rhombohedral Ta₃WS₆ [R3, #146] (+2.4% uniaxial strain along [11-20]) was studied in r2SCAN, where its V/N equals 17.6 Å³/atom. In experiments on GeSe (Pnma), the volume is 22.57 Å³/atom (diffraction). GeSe [P63/mmc] was studied in r2SCAN+rVV10, where its V/N equals 22.4 Å³/atom. orthorhombic Y₄SiPTe₂ [Imma, #74] was studied in PET-OMAD-S (machine-learned potential), where its V/N equals 25.6 Å³/atom. rhombohedral SbAlO₃ [R3m, #160] was studied in PBEsol, where its V/N equals 11.2 Å³/atom. monoclinic MgSn₃PbSe₅ [Cm, #8] (+1% uniaxial strain along [001]) was studied in optPBE-vdW, where its V/N equals 27.7 Å³/atom. Within r2SCAN+D3(BJ), monoclinic HfSnSe₂Te₂ [Pm, #6] (-2% biaxial strain in the (001) plane) is found to have a V/N of 28.7 Å³/atom. Within PBEsol, rhombohedral Nb₃Co₂Mo₂ [R3̄m, #166] is found to have a V/N of 14.8 Å³/atom. Within HSE06, cubic Pb₂AlNbO₆ [Fm3̄m, #225] is found to have a V/N of 12.0 Å³/atom. Within r2SCAN, monoclinic TaNbN₂ [Cm, #8] (at 6 GPa) is found to have a V/N of 12.8 Å³/atom. Within PET-OMAD-S+D3(BJ) (machine-learned potential), trigonal WSSe [P3m1, #156] is found to have a V/N of 17.6 Å³/atom. hexagonal Ti₂FeN [P6₃/mmc, #194] was studied in PBEsol, where its V/N equals 11.3 Å³/atom. hexagonal EuHgPb [P6₃mc, #186] was studied in HSE06, where its V/N equals 29.8 Å³/atom. tetragonal CSe₂ [P4₂/mnm, #136] (at 3 GPa) was studied in LDA, where its V/N equals 22.1 Å³/atom. tetragonal K₂Tl₃ [I4/mmm, #139] was studied in PET-OMat-S (machine-learned potential), where its V/N equals 41.7 Å³/atom. La6Mn2InGaS14 [P3] (spins alternating (0001) planes) was studied in PBEsol, where its V/N equals 22.2 Å³/atom. orthorhombic Cs₄Ca₄AsPSb₂ [Aem2, #39] was studied in r2SCAN, where its V/N equals 40.1 Å³/atom.